First-principles data

hexagonal VTaSi (#189) by SevenNet-l3i5 (machine-learned potential) => elastic tensor component C<sub>44</sub> 110.1 GPa, highest zone-center phonon frequency of the computed cell 402.7 cm⁻¹, isotropic Poisson ratio (VRH) 0.319, longitudinal wave speed c<sub>L</sub> in a polycrystal 5.658 km/s, polycrystalline transverse sound velocity 2.920 km/s, θ<sub>D</sub>^el 397.9 K
orthorhombic perovskite bismuth indate (#33) by MACE-MPA-0 (machine-learned potential) => volume 15 A^3/atom [observed: volume = 13.99 Å³/atom (diffraction)]
ZrO2 (Pca21), Cd substituting for Zr, 25% Cd by r²SCAN => cell length a 5.241 angstrom, b 5.196 angstrom, unit-cell edge length c 5.248 angstrom, mean distance between the dopant and its 7 nearest neighbours 2.328 angstrom, ΔV<sub>atom</sub>/V<sub>atom</sub> 4.498 %
monoclinic Zn<sub>2</sub>AgPd<sub>8</sub> (100) (#12), film 13.1 angstroms in thickness by PET-OMAD-S (machine-learned potential) => surface energy 1.8 J m⁻²
monoclinic InTlSe (100) (#12), film 21.6 angstroms in thickness by HSE06 => work function 3.3 eV
A15 IrMo<sub>3</sub>, Mo-site Hf, on 1 of 24 sublattice sites by HSE06 (remark: doubtful: it includes the strain energy of another functional's geometry) => ΔE<sub>sub</sub> -0.8 eV
monoclinic Zn<sub>7</sub>MgS<sub>5</sub>Se<sub>3</sub> (#8), neutral Se vacancy (site 3 of 3), 32-atom supercell by r²SCAN => avg. 1NN radial relaxation around the defect (+ outward, − inward) -0.264 angstrom, displacement d<sub>max</sub> of the most displaced host atom 0.696 angstrom
tetragonal ZrRb<sub>2</sub>Cl<sub>4</sub>Br<sub>2</sub> (101) (#87), film 11.9 angstroms in thickness by HSE06 => surface energy 0.1 J m⁻²
TiMnRhCo (F-43m), (110) surface, 6.3 Å film by PBEsol => work function 4.6 eV
Zr3NO (R-3), (0001) surface, 10.4 Å film by r²SCAN => DOS within ~0.2 eV of E<sub>F</sub> 0.590 states/eV per atom
tetragonal AgLiSrO<sub>2</sub> (#115) by SevenNet-0 (machine-learned potential) => volume 16 A^3/atom
monoclinic HPbSeBr (#12), neutral Pb vacancy, 24-atom supercell by mBEEF => calculated widest gap in the density of states around E<sub>F</sub> 2.223 eV, calculated HOMO-LUMO gap 2.223 eV
trigonal NbZrCN (#156), Zr-site Hf (site 3 of 3), with 8.33% hafnium by TASK => DOS within ~0.4 eV of E<sub>F</sub> 0.238 states/eV per atom
Co2Si3 (P-3m1), (0001) surface, 18.5 Å film by PBEsol => calculated band gap E<sub>g</sub> 0.0 eV
orthorhombic GaZn<sub>5</sub>Ca<sub>6</sub> (#65) by PET-OMat-S (machine-learned potential) => G<sub>VRH</sub> 23.23 GPa, Young's modulus (Voigt–Reuss–Hill average) 56.17 GPa, isotropic Poisson ratio (VRH) 0.209, longitudinal wave speed c<sub>L</sub> in a polycrystal 4.228 km/s, polycrystalline transverse sound velocity 2.565 km/s, θ<sub>D</sub>^el 288.7 K
tetragonal Pd<sub>2</sub>Zr<sub>3</sub>Hf (#99) by WC => DOS within ~0.2 eV of E<sub>F</sub> 0.730 states/eV per atom
La3CuO6 (P2/m) by r2SCAN+D3(BJ)-ATM => heat of formation -3.0 eV atom⁻¹
zinc blende gallium(III) antimonide (#216), Ga-site W, on 1 of 16 sublattice sites by r²SCAN => calculated widest gap in the density of states around E<sub>F</sub> 0.293 eV, calculated HOMO-LUMO gap 0.000 eV [observed: undoped GaSb (zinc blende, F-43m): band gap = 0.72 eV (300 K, optical absorption)]
orthorhombic FeLa<sub>3</sub>C<sub>3</sub> (010) (#63), film 10.6 angstroms in thickness by HSE03 => calculated band gap E<sub>g</sub> 0.0 eV
K2Ti2O5 (C2/m), N substituting for O (next to 1 Ti), 1 in 20 by SevenNet-l3i5 (machine-learned potential) => ΔE<sub>sub</sub> 4.9 eV
tetragonal NiMo<sub>4</sub>Ta<sub>5</sub> (#123) by r²SCAN => DOS within ~0.2 eV of E<sub>F</sub> 0.735 states/eV per atom
monoclinic PdTeO<sub>3</sub> (#11), O-site N (3-fold site), on 1 of 18 sublattice sites by r2SCAN+rVV10 => cell length a 3.873 angstrom, b 6.253 angstrom, unit-cell edge length c 6.434 angstrom, mean distance between the dopant and its 3 nearest neighbours 1.949 angstrom, ΔV<sub>atom</sub>/V<sub>atom</sub> 0.353 %
tetragonal V<sub>2</sub>InYO<sub>8</sub> (100) (#119), film 3.5 angstroms in thickness by PET-MAD-S 1.6 (machine-learned potential) => surface energy 0.7 J m⁻²
tetragonal Ag<sub>5</sub>Pd<sub>4</sub> (#139), Ag-site Cd (next to 6 Ag and 6 Pd), on 1 of 15 sublattice sites by LDA (remark: doubtful) => DOS within ~0.4 eV of E<sub>F</sub> 0.552 states/eV per atom